DFT results

compound; symmetry; system; functional; remark; result; experiment
SnBiInTe4; -; 2D sheet, isotropic in-plane strain of -0.75%; LDA; doubtful; CBM depth below vacuum 4.7 eV; -
BiTaSe4; P-6m2; -0.75% biaxial strain in the (0001) plane; WC; -; density of states within about 0.2 eV of the Fermi energy 0.743 states/eV per atom; -
Ti4Nb4Si5Ge3; Pm; +1.5% uniaxial strain along [100]; PBEsol; -; "density of states within about 0.4 eV of the Fermi energy 0.553 states/eV per atom; strain energy per atom 0.715 meV per atom; uniaxial stress (tension positive) 1.169 GPa"; -
ZrNbCrN3; No. 44; -; PBEsol; -; "density of states within about 0.2 eV of the Fermi energy 0.455 states/eV per atom; spin polarisation in the vicinity of the Fermi level 6.48 %; maximum local spin moment 2.284 μ_B"; -
NaSr2O6Cl; Fm-3m; -; MACE-MPA-0 (machine-learned potential); -; lowest optical-branch frequency at the BZ center (negative for an imaginary mode) -128.2 1/cm; -
Ga5P2As3; Imm2; -; PBEsol+D3(BJ); -; theoretical direct band gap 0.846 eV; GaAs0.6P0.4 (alloy, F-43m): band gap 1.91 eV (300 K)
Cs2AuTlI6; P4/mmm; at 4 GPa; LDA; -; atomic volume 35 Å3/atom; -
L12 Ti3Al; Pm-3m; -; WC; -; theoretical energy band gap 0.0 eV; Ti3Al (P63/mmc): band gap 0 eV (metallic, no gap)
CaPbTe2; No. 123; -; PBE; -; "lattice parameter along the a axis 4.594 Å; c-axis lattice parameter 6.488 Å; volumetric mass density 6.095 g/cc; average nearest-neighbor distance 3.244 Å; minimum first-shell coordination distance d_min of Pb 3.244 Å; longest Pb bond length in the first coordination shell 3.248 Å"; -
titanium(IV) sulfide; No. 164; +2.4% equibiaxial strain in (0001), other strain components zero; r2SCAN+rVV10; without LO-TO splitting; highest-frequency Γ mode without LO–TO splitting 356 1/cm; -
MgSiN2; P3m1; -; revTPSS; -; theoretical direct band gap 1.577 eV; MgSiN2 (Pna21): smallest direct gap 6.35 eV (film, optical transmittance)
molybdenum diselenide; -; 2D sheet, uniaxially strained in-plane by +2.4%, normal to a shortest lattice vector; PBEsol; -; CBM depth below vacuum 3.9 eV; -
Cu2AuAg; No. 25; biaxial ε∥ = -1%, (001) plane; EAM (force field); -; "strain energy per atom 1.495 meV per atom; average in-plane stress (tensile positive) -1.636 GPa"; -
GaAlAsP; Pmm2; at 4.5 GPa; B3LYP; -; theoretical energy band gap 2.4 eV; -
CaCuP; No. 194; biaxial ε∥ = -1%, (0001) plane; PBEsol; doubtful; average in-plane stress (tensile positive) -2.107 GPa; -
Y3Sc2InN6; Cm; -; AM05; doubtful: it includes the strain energy of another functional's geometry; formation energy -1.4 eV/atom; -
NbVN2; No. 44; -; PBE; -; density of states within about 0.2 eV of the Fermi energy 0.148 states/eV per atom; -
tellurium; No. 123; -; r2SCAN+D3(BJ); -; density of states within about 0.4 eV of the Fermi energy 0.555 states/eV per atom; -
SnPb2CGe2; No. 156; -; PBEsol; -; atomic volume 25 Å3/atom; -
Fe7Al2Ga2; No. 187; -; PBE; -; "density of states within about 0.4 eV of the Fermi energy 0.878 states/eV per atom; spin polarisation in the vicinity of the Fermi level -39.64 %; maximum local spin moment 2.344 μ_B"; -
AlScO3; No. 221; -; r2SCAN+rVV10; -; reciprocal of the direction-averaged inverse hole effective mass 0.653 mₑ; -
CsAgF3; No. 140; biaxial ε∥ = +1.6%, (001) plane; r2SCAN; -; out-of-plane strain normal to (001) -1.200 %; -
CaNiGeH; No. 129; biaxial ε∥ = +0.5%, (100) plane; PBEsol; -; atomic volume 15 Å3/atom; unstrained CaNiGeH (P4/nmm): volume 15.56 Å³/atom (diffraction)
ordered AlTe0.5Se0.5; No. 160; -; PBE+D3; -; CBM effective mass 0.37 mₑ; -